| compound | theory | mean atomic volume [Å³ per atom] | observed |
|---|---|---|---|
| chalcopyrite copper gallium sulfide | PBEsol | 18.6 | volume = 18.72 Å³/atom (diffraction) |